* Ac$_3$NiGa$_2$O$_9$ in No. 164: HSE06 maximum absolute site-projected moment within Ni spheres 1.10 Bohr magnetons
* La$_5$B$_3$O$_{13}$ in No. 176: HSE06 maximum absolute site-projected moment within O spheres 0.27 Bohr magnetons
* FeCl$_6$ in No. 2: HSE06 maximum absolute site-projected moment within Fe spheres 4.07 Bohr magnetons, maximum absolute site-projected moment within Cl spheres 0.17 Bohr magnetons
* Ba$_3$Rh$_2$IrO$_9$ in No. 166: HSE06 maximum absolute site-projected moment within Rh spheres 0.44 Bohr magnetons, maximum absolute site-projected moment within O spheres 0.16 Bohr magnetons
* ordered Rb$_{1.5}$Li$_{0.5}$CuBr$_4$ in No. 164: HSE06 maximum absolute site-projected moment within Cu spheres 0.63 Bohr magnetons
* RaAgF6 in R-3m: HSE06 maximum absolute site-projected moment within Ag spheres 0.44 Bohr magnetons
* Fr$_2$RbZnF$_6$ in No. 225: HSE06 maximum absolute site-projected moment within Zn spheres 0.29 Bohr magnetons, maximum absolute site-projected moment within F spheres 0.12 Bohr magnetons
* Na$_5$PoO$_6$ in No. 12: HSE06 maximum absolute site-projected moment within O spheres 0.55 Bohr magnetons
* KCuVBr$_5$ in No. 15: HSE06 maximum absolute site-projected moment within V spheres 1.87 Bohr magnetons
* K$_6$CdF$_{12}$ in No. 148: HSE06 maximum absolute site-projected moment within F spheres 0.49 Bohr magnetons, maximum absolute site-projected moment within Cd spheres 0.21 Bohr magnetons
* Cr2ZrSbO8 in Cmmm: HSE06 maximum absolute site-projected moment within Cr spheres 2.49 Bohr magnetons, maximum absolute site-projected moment within O spheres 0.20 Bohr magnetons
* AgMo(SO4)2 in C2/m: HSE06 maximum absolute site-projected moment within Mo spheres 1.77 Bohr magnetons
* NaCu$_4$F$_8$ in No. 12: HSE06 maximum absolute site-projected moment within Cu spheres 0.68 Bohr magnetons
* Mn3In2O8 in P-1: HSE06 maximum absolute site-projected moment within Mn spheres 3.32 Bohr magnetons
* Ba2PtGaO6 in R-3m: HSE06 maximum absolute site-projected moment within Pt spheres 0.41 Bohr magnetons, maximum absolute site-projected moment within O spheres 0.14 Bohr magnetons
* NiAuI4 in C2/m: HSE06 maximum absolute site-projected moment within Ni spheres 1.56 Bohr magnetons, maximum absolute site-projected moment within Au spheres 0.29 Bohr magnetons, maximum absolute site-projected moment within I spheres 0.25 Bohr magnetons
* Cs2KRhOF5 in I4mm: HSE06 maximum absolute site-projected moment within O spheres 0.50 Bohr magnetons, maximum absolute site-projected moment within Rh spheres 0.29 Bohr magnetons
* Ba4CaSn3O12 in Im-3m: HSE06 maximum absolute site-projected moment within O spheres 0.27 Bohr magnetons
* Rb$_3$Cu$_2$NiCl$_9$ in No. 164: HSE06 maximum absolute site-projected moment within Ni spheres 1.66 Bohr magnetons, maximum absolute site-projected moment within Cu spheres 0.67 Bohr magnetons
* HoVO$_3$ in No. 14: HSE06 (remark: 4f moments left out) maximum absolute site-projected moment within V spheres 1.49 Bohr magnetons [measured: HoVO3 (Pnma): ordered moment 1.42 μB (single crystal, for V, 6 K, single-crystal neutron diffraction)]
* TlSn$_5$Br$_{12}$ in No. 12: HSE06 maximum absolute site-projected moment within Sn spheres 0.20 Bohr magnetons, maximum absolute site-projected moment within Br spheres 0.11 Bohr magnetons
* Ag$_2$CuBr$_6$ in No. 14: HSE06 maximum absolute site-projected moment within Ag spheres 0.20 Bohr magnetons, maximum absolute site-projected moment within Br spheres 0.19 Bohr magnetons
* SrAlF6 in Fm-3m: HSE06 maximum absolute site-projected moment within F spheres 0.17 Bohr magnetons
* Ca$_3$PaN$_4$ in No. 13: HSE06 maximum absolute site-projected moment within N spheres 0.43 Bohr magnetons, maximum absolute site-projected moment within Pa spheres 0.10 Bohr magnetons